DFT results

Crystal & Space group & System & Method & Mean atomic volume [Å^3/atom] & measured \\
\hline
BaRh$_3$B$_2$ & #191 & +1% (0001) biaxial strain & r²SCAN+SOC & 14.3 & - \\
RhSn$_2$ & #225 & -1% (001) biaxial strain & PBEsol & 20.8 & unstrained RhSn2 (I4/mcm): volume = 19.37 Å³/atom (diffraction) \\
ordered GaSe$_{0.5}$S$_{0.5}$ & #160 & - & LDA & 22.1 & - \\
ScTiPd4Al2 & P4/mmm & - & HSE06 & 15.5 & - \\
Sc$_2$CoAg & #123 & at 3 GPa & LDA & 15.9 & - \\
LaIn$_2$O$_4$I & #123 & - & HSE06 & 18.4 & - \\
Li$_2$TaBiO$_6$ & #146 & - & r²SCAN+rVV10 & 10.9 & - \\
In$_2$PbI$_6$ & #146 & - & PBEsol & 40.2 & - \\
ZnHgTi2O6 & R3 & -1.2% uniaxial strain along [0001] & LDA & 10.7 & - \\
TiNbMoZn & #99 & uniaxially strained by -3% along [001] & r²SCAN+rVV10 & 15.6 & - \\
Li$_2$MgCl$_2$Br$_2$ & #65 & - & HSE06 & 21.7 & - \\
SrGeSO$_6$ & #149 & - & r²SCAN+rVV10 & 11.6 & - \\